rock-salt gadolinium nitride was studied in optB88-vdW, where its formation energy per atom equals -1.81 eV per atom. In the lab, it shows a formation enthalpy of -331 kJ/mol (rock salt).

xenotime erbium phosphate was studied in DFT-LDA, where its formation energy per atom equals -3.44 eV per atom. When ErPO4 (I41/amd) is measured, the formation enthalpy is -1985 kJ/mol, or -3.429 eV/atom (powder, 298 K, oxide-melt drop solution calorimetry).

alpha-cesium chloride was studied in optB86b-vdW, where its formation energy per atom equals -2.21 eV per atom. Experimentally, it has a formation enthalpy of -442.9 kJ/mol (compiled standard enthalpy).

iridarsenite (iridium diarsenide) (P2$_{1}$/c, no. 14) was studied in DFT-LDA, where its formation energy per atom equals -0.51 eV per atom.